| crystal | space group | system | functional | remark | result | expt. |
|---|---|---|---|---|---|---|
| SnPb4Se2Te3 (010) | C2/m | 6.7-Å-thick slab | HSE06 | - | computed band-gap energy 0.00 eV | - |
| Al3Sc4N7 | C2/m | Cd_Al defect (site 1 of 2), 1 of 9 replaced | r2SCAN+SOC | - | ΔE_sub 5.31 eV | - |
| AgTi2 (101) | I4/mmm | 11.3-Å-thick slab | HISS | - | computed band-gap energy 0.00 eV | - |
| Zn4PdBa2Ge3 | C222 | - | r2SCAN | - | near-Fermi-level density of states (DOS, window half-width ≈ 0.4 eV) 0.249 states/eV per atom | - |
| CdB2 | P6/mmm | - | PBEsol | - | volume per atom 10.9 Å³/atom | - |
| PbHfO3 | P21/m | - | r2SCAN | - | computed minimum direct band gap 3.243 eV | PbHfO3 (perovskite, Pbam): band gap 3.4 eV (optical measurement) |
| V3Zr3C | Fd-3m | Sn_V defect (site 2 of 2), 1 of 12 replaced | r2SCAN | - | near-Fermi-level density of states (DOS, window half-width ≈ 0.4 eV) 1.158 states/eV per atom | - |
| V6Ni6O19Cl2 | P1 | large pair separation | r2SCAN+rVV10 | doubtful: it includes the strain energy of another functional's geometry | binding energy Eb of the defect pair (negative for attraction) -0.220 eV | - |